First-principles data

wurtzite InAs, -1% uniaxial strain parallel to [1-100] by GFN1-xTB (tight binding) (remark: without LO-TO splitting) -> top optical phonon 233 cm-1; vs lab value: InAs (P63mc): highest zone-centre phonon = 217.2 cm⁻¹ (nanostructure, 78 K, Raman scattering)
cubic CuCoNi2 [F-43m, #216] by DFT-PBE -> volume 11 Å³/atom
rhombohedral GaAlO3 [R3c, #161], under biaxial strain of -1.6% in the (0001) plane by MACE-MPA-0 (machine-learned potential) -> energy relative to the unstrained cell 7.588 meV/atom, mean in-plane stress, positive in tension -8.329 GPa
tetragonal MgZnO2 [P-4m2, #115] by DFT (LDA) -> theoretical band gap 1.8 eV; vs lab value: Mg0.5Zn0.5O (alloy): band gap = 4.5 eV (film)
rhombohedral In4AlAs5 [R3m, #160] by PET-MAD-S 1.6+D3(BJ) (machine-learned potential) (remark: without LO-TO splitting) -> top optical phonon 369 cm-1
orthorhombic SiGe [Pmma, #51], under an applied pressure of 6 GPa by SevenNet-l3i5 (machine-learned potential) -> volume 21 Å³/atom
Sb4S3Te3, 2D sheet by LAK (remark: doubtful) -> ionization energy 6.0 eV
monoclinic CrF2 [P2_1/c, #14] by LDA (VWN)+U -> net moment 1.3 μB/atom
rhombohedral Ba2LaSbO6 [R-3, #148], under biaxial strain of -2% in the (0001) plane by DFT (LDA) -> mean electron mass 0.64 m_e
PtMoSeTe3 [P3m1] by rev-vdW-DF2 -> volume 24 Å³/atom
Ag5CuSn2 [Pm], +3% uniaxial strain along [100] by DFT-PBE -> lattice constant a 5.304 Å, lattice constant b 4.759 Å, lattice constant c 5.967 Å, density 9.265 g/cm³, mean distance to the nearest neighbour 2.914 Å, shortest distance from Sn to its first shell of neighbours 2.916 Å
monoclinic BaSrTi2O6 [Cm, #8], sheared by +1.5% between the [100] and [010] axes by optB86b-vdW -> mean electron mass 0.67 m_e